First-principles data

TiNbAl6 (space group C2/m)
functional: r²SCAN
lattice parameter a: 9.403 angstrom
lattice constant b: 3.823 angstrom
c-axis length: 7.661 angstrom

hexagonal SrCuSb (space group #194), neutral Vac_Cu center, 24-atom supercell, referenced to the pure elements
functional: GGA-PBEsol
formation enthalpy: 0.26 eV

tetragonal LiLaBi₂(100) slab (space group #129), 9.1 Å thick film
functional: r²SCAN
work function φ: 3.73 eV

orthorhombic ordered ZnS₀.₇₅Se₀.₂₅ (space group #25), Bi_Se center, site fraction 1/4
functional: GGA-PBEsol
lattice parameter a: 3.802 angstrom
lattice constant b: 7.766 angstrom
c-axis length: 5.521 angstrom
mean dopant–neighbour distance over the 4 closest atoms: 2.607 angstrom
ΔV/V (per-atom volumes): 2.085 %

orthorhombic WSi₂ (tungsten disilicide) (space group #71), In_Si center, (100)-oriented, in-plane biaxial strain of -0.5%, 1 of 18 sites doped
functional: PET-OMAD-S (machine-learned potential)
substitution energy E_sub: 2.58 eV

SrAl₄, thin (100)-oriented layer, film thickness ~9 Å
functional: PBE+D4
remark: doubtful
near-Fermi-level density of states (DOS, window half-width ≈ 0.2 eV): 0.406 states/eV per atom

rhombohedral Hf₂Ti₂CN₃ (space group #166)
functional: PET-MAD-S 1.6 (machine-learned potential)
lowest zone-centre optic mode frequency (negative when imaginary): 92.42 1/cm

hexagonal TaMoN₂ (space group #194), neutral Vac_Ta center, 32 atoms per supercell
functional: r²SCAN
mean outward NN displacement Δr around the defect: 0.053 angstrom
maximum host-atom displacement: 0.203 angstrom

PdAl2O4 (space group Fd-3m)
functional: revPBE
near-Fermi-level density of states (DOS, window half-width ≈ 0.4 eV): 0.603 states/eV per atom

rhombohedral CoPt(11-20) slab (space group #166), 8.0 Å thick film
functional: r²SCAN
remark: doubtful: it includes the strain energy of another functional's geometry
surface energy per unit area: 2.08 J/m2

CdI2-type ferrous bromide (space group #164), 2D form, 1-layer
functional: rVV10
work function φ: 5.43 eV

tetragonal ordered CdTe₀.₅Se₀.₅ (space group #115), vanadium at the cadmium position, site fraction 1/16
functional: r2SCAN+rVV10
substitution energy E_sub: 0.53 eV

chalcopyrite magnesium silicon phosphide(110) slab (space group #122), 4.1 Å thick film
functional: GGA-PBEsol
average nearest-neighbour interatomic distance: 2.234 angstrom
slab thickness between the outermost nuclei: 2.992 angstrom
minimum distance between any two atoms: 2.123 angstrom

triclinic Mo₃Se₂S₄ (space group #1)
functional: LDA
formation energy from the elements: -0.97 eV per atom

monoclinic Pb₄SSeTe₂(010) slab (space group #12), 4.4 Å thick film
functional: r²SCAN
ionization potential (IP): 4.90 eV

cubic RhSn(001) slab (space group #198), 7.7 Å thick film
functional: PET-OMat-S (machine-learned potential)
surface energy per unit area: 0.93 J/m2

orthorhombic ordered Hf₀.₅Ti₀.₅O₂(100) slab (space group #51), 5.8 Å thick film
functional: GGA-PBEsol
CBM depth below vacuum: 4.25 eV

ZnSiO3 (space group Cm)
functional: GGA-PBEsol
volume per atom: 9.9 Å^3/atom
experimental value: ZnSiO3 (C2/c): volume = 11.05 Å³/atom (diffraction)

orthorhombic Sc₃CoC₄(100) slab (space group #71), 8.5 Å thick film
functional: r²SCAN
surface energy per unit area: 2.40 J/m2

CdCl2 (space group R-3m), sheet, 1 layer
functional: SCAN
CBM depth below vacuum: 3.76 eV

trigonal NbWMo (space group #156), neutral Mo_Nb center, 27-atom supercell, referenced to the pure elements
functional: r2SCAN+D3(BJ)-ATM
remark: doubtful: it includes the strain energy of another functional's geometry
formation enthalpy: 0.12 eV

monoclinic Nb₂AlN₃(100) slab (space group #12), 4.7 Å thick film
functional: GGA-PBEsol
average nearest-neighbour interatomic distance: 2.088 angstrom
slab thickness between the outermost nuclei: 3.307 angstrom
minimum distance between any two atoms: 2.020 angstrom

trigonal IrCoNiSi₆(11-20) slab (space group #156), 5.8 Å thick film
functional: LDA
near-Fermi-level density of states (DOS, window half-width ≈ 0.2 eV): 0.433 states/eV per atom

cubic ordered Ta₀.₂₅Nb₀.₇₅(110) slab (space group #225), 11.7 Å thick film
functional: LDA
remark: doubtful: it includes the strain energy of another functional's geometry
surface energy per unit area: 2.48 J/m2

monoclinic Sb₄SSe₂Te₃ (space group #8), 2D form, N = 2 layers
functional: HSEsol
remark: doubtful
CBM depth below vacuum: 4.25 eV

cubic magnesium silicide(111) slab, 18.3 Å thick film
functional: GGA-PBEsol
calculated direct gap Eg,dir: 1.077 eV
experimental value: bulk Mg2Si (Fm-3m): smallest direct gap = 2.17 eV (roughly, at 77 K, by reflectivity)

trigonal WSiC₂ (space group #156)
functional: GGA-PBEsol
lattice parameter a: 3.092 angstrom
c-axis length: 11.09 angstrom

B1 quicklime(110) slab, 8.6 Å thick film
functional: GGA-PBE
ionization potential (IP): 3.54 eV

orthorhombic ScTaFe (space group #69)
functional: GGA-PBEsol
calculated energy gap: 0.00 eV

beta1-NiZn(110) slab, 9.6 Å thick film
functional: WC
work function φ: 4.42 eV

tetragonal HfO₂ (hafnia) (space group #137), neutral Hfᵢ center, 48 atoms per supercell
functional: GGA-PBE
calculated max. energy gap near EF: 2.731 eV
calculated energy gap between occupied and unoccupied states: 0.963 eV
experimental value: undoped HfO2 (P21/c): band gap = 5.9 eV

rhombohedral Mg₄AlSb (space group #166), Li_Mg center (10-fold site), site fraction 1/16
functional: r²SCAN
near-Fermi-level density of states (DOS, window half-width ≈ 0.4 eV): 0.189 states/eV per atom